crystal  space group  system  theory  remark  result  experiment
PdPt5  C2/m  -  SCAN  -  near-Fermi-level density of states (DOS, window half-width ≈ 0.2 eV) 1.636 states/eV per atom  -
HfSn2S4Se2  P-3m1  -  HSEsol  -  calculated band-gap energy 1.45 eV  -
Pt2Ge  P63/mmc  -  r2SCAN meta-GGA  -  formation enthalpy -0.21 eV/atom  -
ordered TiSi0.5Ge0.5  C2/m  -  r2SCAN meta-GGA  -  calculated band-gap energy 0.00 eV  -
Ag9Au  Pmmm  -  EAM (force field)  -  Hill shear modulus 31.25 GPa; Hill-averaged Young's modulus 85.41 GPa; Poisson's ratio (Hill) 0.366; isotropic aggregate VP 3.606 km/s; transverse wave speed cT in a polycrystalline solid 1.656 km/s; Debye temperature ΘD from the average sound velocity 216.0 K  -
FrK2NbO4  I-42m  -  DFT (PBEsol)  -  lowest optical phonon frequency at Γ (imaginary shown as negative) 51.03 cm⁻¹; mean electronic dielectric constant ε∞ 2.963; polarization-averaged long-wavelength refractive index 1.721; optical anisotropy Δn (ne − no) -0.009  -
ordered ScTe0.5S0.5  P4/mmm  fixed Sc2TeSe cell  WC  -  calculated band-gap energy 0.00 eV  -
Ga2In5As2Sb5  R3m  -  PET-OMat-S (machine-learned potential)  -  atomic volume 32.7 A^3/atom  -
TaW3Co8  P-4m2  -  optB86b-vdW  -  near-Fermi-level density of states (DOS, window half-width ≈ 0.4 eV) 1.652 states/eV per atom; spin polarization P close to the Fermi level -7.17 %; maximum spin magnetic moment on a single atom 0.244 μB  -
hcp elemental gallium  -  -  HSE06 hybrid DFT  -  calculated band-gap energy 0.00 eV  Ga (phase not stated): band gap 0 eV (a metal, no gap)
ordered CdSe0.25S0.75  Cmmm  -  r2SCAN meta-GGA  -  calculated band-gap energy 0.32 eV  -
cubic potassium germanium fluoride  -  -  r2SCAN meta-GGA  -  atomic volume 15.0 A^3/atom  K2GeF6 (P-3m1): volume 14.13 Å³/atom (diffraction)
Mg3Ga2P4  C2/c  under 6 GPa pressure  HSE06 hybrid DFT  -  calculated band-gap energy 1.23 eV  -
Zn3Al2S5Se  R3  -  HSE06 hybrid DFT  -  calculated lowest direct band-gap energy E_dir 3.464 eV; median optical transition energy 7.666 eV  -
Al2ZrO5  Cmcm  -  DFT (PBEsol)  -  lowest optical phonon frequency at Γ (imaginary shown as negative) 68.89 cm⁻¹; mean electronic dielectric constant ε∞ 3.705; polarization-averaged long-wavelength refractive index 1.925  -
Sn2H2Cl4  P21/c  -  r²SCAN+D3(BJ)  doubtful  directionally averaged hole effective mass (harmonic mean) 2.463 mₑ  -